With PET-OMAD-S+D3(BJ) (machine-learned potential), we obtain for elemental selenium (space group #152) (-2% uniaxial deformation along [11-20]) a cell volume per atom of 22.1 Å3/atom. Experimentally, unstrained Se (P3221) has a volume of 27.10 Å³/atom (diffraction).